1. Ti₂CO [R3̄m, no. 166]: linear response in PBEsol λe-ph 0.41
2. Ag2BeTe2 [P-4m2]: r²SCAN average volume per atom 23.7 A^3/atom
3. potassium silver chloride (KAgCl₂) [Pmn2₁, no. 31]: r²SCAN ρ 3.47 g/cm³, E_hull (compound itself excluded from the hull) 26 meV atom⁻¹, atomisation energy per atom 2.99 eV per atom
4. GaTeBr₃Cl₄ [Cm, no. 8]: r2SCAN+D4 ρ 3.13 g/cm³, E_hull (compound itself excluded from the hull) 2 meV atom⁻¹
5. beta-In₂Se₃: HSE calculated minimum direct band gap 1.11 eV; vs observed: smallest direct gap 1.16 eV (β, in the basal plane, 300 K, E perpendicular to c, absorption)
6. Na2SrSnSe4 [Fmm2]: r2SCAN+rVV10 (remark: without LO-TO splitting) top zone-centre optical mode 241 1/cm
7. Al₂VO₄(PO₄) [P1, no. 1]: GGA-PBEsol ΔEf -2.65 eV per atom
8. potassium gold sulfide (K₃AuS₂) [R3̄c, no. 167]: r2SCAN+rVV10 ΔEf -1.11 eV per atom
9. NiAs-type ZrTe [P6₃/mmc, no. 194]: r2SCAN+rVV10 average volume per atom 23.9 A^3/atom; vs observed: volume 22.75 Å³/atom (diffraction)
10. Na₂LiSbSe₃ [P2₁3, no. 198]: r²SCAN magnetic moment per atom 0.00 μ_B/atom
11. AuSbTe [Pca2₁, no. 29]: HSE06 with spin-orbit coupling bandgap calculated using HSE06 with SOC 0.39 eV, valence-band-edge spin splitting calculated with HSE06 65 meV, HSE06 valence-band-edge Rashba constant 1.04 eV Å, uniaxial share of the spin texture around the valence band maximum, calculated with HSE06 100 %, overall proportion of VBM spin polarization along one axis from HSE06 51 %, HSE06 spin splitting at the conduction band minimum 90 meV
12. LuAlB4 [Cmmm]: r²SCAN bulk modulus B0 188 GPa
13. intermetallic MgIr₄Al₃ [P4/mmm, no. 123]: r²SCAN magnetic moment per atom 0.00 μ_B/atom
14. hafnium iron antimonide (Hf₆FeSb₂) [P6̄2m, no. 189]: r²SCAN ρ 12.28 g/cm³, E_hull (compound itself excluded from the hull) -19 meV atom⁻¹, atomisation energy per atom 5.76 eV per atom, N(EF) 0.72 per eV per atom
15. barium indium hydride (BaIn₂H₂) [P3̄m1, no. 164]: r²SCAN average volume per atom 21.4 A^3/atom
16. lithium platinum boride (LiPt₂B₂) [I4/mmm, no. 139], wavelength: 633, thickness: 10: GGA-PBEsol lowest principal plasma energy 4.46 eV, R at 633 nm 48 %, −ε′/ε″ (633 nm) 0.00, L* colour parameter 72, a* value 4, b* -1
17. BiSb(AsO₄)₂ [Pm, no. 6]: r²SCAN ρ 5.63 g/cm³, E_hull (compound itself excluded from the hull) 21 meV atom⁻¹, atomisation energy per atom 4.16 eV per atom
18. CsNb3O8 [Cmcm]: r2SCAN+rVV10 ρ 4.62 g/cm³, E_hull (compound itself excluded from the hull) 13 meV atom⁻¹, atomisation energy per atom 6.54 eV per atom
19. palladium arsenide (Pd₂As) [Cmc2₁, no. 36]: r²SCAN average volume per atom 15.7 A^3/atom; vs observed: volume 14.98 Å³/atom (diffraction)
20. sodium hydride (NaH) [P6₃/mmc, no. 194]: HSE calculated minimum direct band gap 3.73 eV
21. Na₂TaSbO₆ [P2₁/c, no. 14]: r²SCAN ΔEf -2.33 eV per atom
22. potassium lithium cobalt oxide (KLiCo₂O₄) [R3̄m, no. 166]: r2SCAN+rVV10 ΔEf -1.62 eV per atom
23. palladium platinum mercury selenide (Pd₄PtHgSe) [P4/mmm, no. 123]: r²SCAN average 700–1350 nm optical absorption per particle volume for a small spherical nanoparticle in water 3.7 μm² per μm³, average 400–700 nm optical absorption per particle volume for a small spherical nanoparticle in water 17.9 μm² per μm³
24. Sc3TcOs4 [Im-3m]: GGA-PBEsol ρ 13.39 g/cm³, N(EF) 0.42 per eV per atom